Task: estimate the r2SCAN+rVV10 result for Ca2Ni2OF11 [P1] (middle pair) (remark: doubtful).
Answer: calculated maximum gap around the Fermi energy 1.401 eV and calculated E_gap (HOMO-LUMO) 1.401 eV

Task: estimate the HSE06+D3(BJ) result for Bi substituting for Sn in TiSn2PtS8 [P-3m1] (1 in 6).
Answer: calculated maximum gap around the Fermi energy 0.429 eV and calculated E_gap (HOMO-LUMO) 0.000 eV

Task: estimate the HSE12s result for a thallium atom occupying a cadmium lattice site (Tl_Cd) in a sheet of CdBr2 (1 out of 12).
Answer: calculated maximum gap around the Fermi energy 2.311 eV, calculated E_gap (HOMO-LUMO) 0.808 eV, net spin magnetization integrated over the cell 1 Bohr magnetons and maximum local spin moment 0.347 Bohr magnetons

Task: estimate the hybrid DFT (HSE06) result for SnF3 [C2/c, no. 15].
Answer: calculated maximum gap around the Fermi energy 4.802 eV and calculated E_gap (HOMO-LUMO) 4.802 eV

Task: estimate the TASK result for ZrTiGe2O8 [P2].
Answer: calculated maximum gap around the Fermi energy 3.499 eV and calculated E_gap (HOMO-LUMO) 3.499 eV

Q: What does DFT (r2SCAN) give for AgBa2LiP2 [P-6m2, no. 187]?
A: The calculated maximum gap around the Fermi energy is 0.804 eV and the calculated E_gap (HOMO-LUMO) is 0.804 eV.

Measurements on undoped TlAsTe2 (amorphous) find an optical gap of 0.62 eV (300 K).
Q: What does hybrid DFT (HSE06) give for a neutral missing thallium atom (V_Tl) in TlAsTe2 [R3m, no. 160] (28-atom simulation cell)?
A: The calculated maximum gap around the Fermi energy is 0.901 eV and the calculated E_gap (HOMO-LUMO) is 0.000 eV.

Task: estimate the hybrid DFT (HSE06) result for an yttrium atom occupying a strontium lattice site (Y_Sr) (site 3 of 3) in δ-SrSiO3 (1 out of 6).
Answer: calculated maximum gap around the Fermi energy 4.927 eV, calculated E_gap (HOMO-LUMO) 0.425 eV, net spin magnetization integrated over the cell 1 Bohr magnetons and maximum local spin moment 0.332 Bohr magnetons

Q: What does hybrid DFT (HSE06) give for C substituting for N (next to 3 B) in AlB4N5 [Imm2] (1 in 25)?
A: The calculated maximum gap around the Fermi energy is 2.774 eV, the calculated E_gap (HOMO-LUMO) is 1.527 eV, the net spin magnetization integrated over the cell is 1 Bohr magnetons and the maximum local spin moment is 0.319 Bohr magnetons.

Task: estimate the r2SCAN+SOC result for K substituting for Ba in BaMgLa2O5 [Immm] (1 in 5).
Answer: calculated maximum gap around the Fermi energy 3.395 eV and calculated E_gap (HOMO-LUMO) 0.000 eV

Experimentally, undoped BiTaO4 (P-1) has a band gap of 2.77 eV (powder, UV-visible diffuse reflectance).
Task: estimate the DFT (r2SCAN) result for C substituting for O (site 2 of 8) in BiTaO4 [P-1] (6.25% C).
Answer: calculated maximum gap around the Fermi energy 1.135 eV and calculated E_gap (HOMO-LUMO) 1.135 eV

Task: estimate the r2SCAN+D3(BJ) result for a rhodium atom occupying a molybdenum lattice site (Rh_Mo) in 3R-MoS2 (1 out of 16).
Answer: calculated maximum gap around the Fermi energy 0.290 eV and calculated E_gap (HOMO-LUMO) 0.290 eV

Q: What does optPBE-vdW give for a neutral C vacancy in Na2CS3 [C2/c] (36-atom cell)?
A: The calculated maximum gap around the Fermi energy is 1.109 eV and the calculated E_gap (HOMO-LUMO) is 1.109 eV.

Task: estimate the DFT (r2SCAN) result for a neutral missing sodium atom (V_Na) (site 2 of 4) in TiNa4O4 [P-1, no. 2] (36-atom simulation cell).
Answer: calculated maximum gap around the Fermi energy 3.875 eV and calculated E_gap (HOMO-LUMO) 0.000 eV

Q: What does DD-RSH-CAM give for a cadmium atom occupying a mercury lattice site (Cd_Hg) in Zn4HgS4Se [R3m, no. 160] (1 out of 4)?
A: The calculated maximum gap around the Fermi energy is 2.496 eV and the calculated E_gap (HOMO-LUMO) is 2.496 eV.

Q: What does rVV10 give for a neutral Bi vacancy (5-fold site) in BiAt [C2/m] (24-atom cell)?
A: The calculated maximum gap around the Fermi energy is 0.246 eV and the calculated E_gap (HOMO-LUMO) is 0.000 eV.